Simulation summary

Si2ON2 (Cmc21) by HSE06 -> calculated band gap 6.61 eV
NaIr<sub>3</sub>B<sub>2</sub> (P6/mmm, #191) by r²SCAN -> calculated band gap 0.00 eV
Pt<sub>2</sub>SBr<sub>2</sub> (Pmmm, #47), start: r²SCAN by GW (G0W0@r²SCAN) -> calculated band gap 1.54 eV
CsLi<sub>2</sub>W<sub>3</sub>O<sub>9</sub> (P6/mmm, #191) by r²SCAN -> calculated band gap 0.00 eV
RbAlF<sub>4</sub> (P4/mbm, #127) by HSE06 -> calculated band gap 9.65 eV
CsRb2F6 (Immm) by PBE0 -> calculated band gap 5.31 eV
Lu<sub>3</sub>O<sub>3</sub>(BO<sub>3</sub>) (C2/m, #12) by HSE06 -> calculated band gap 6.01 eV
RbBa2F5 (R3m) by HSE06 -> calculated band gap 7.69 eV
ScAlCO (P-3m1, #164), start: r²SCAN by GW (G0W0@r²SCAN) -> calculated band gap 1.53 eV
alpha-Fe2O3 (R-3c) by HSE06 -> calculated band gap 3.42 eV; vs observed: band gap 2.5 eV (corundum, photoemission spectroscopy)
Chevrel-phase SrMo<sub>6</sub>S<sub>8</sub> by r²SCAN -> calculated band gap 0.00 eV
BaCa<sub>2</sub>Br<sub>6</sub> (P-31m, #162) by evGW0 -> calculated band gap 7.78 eV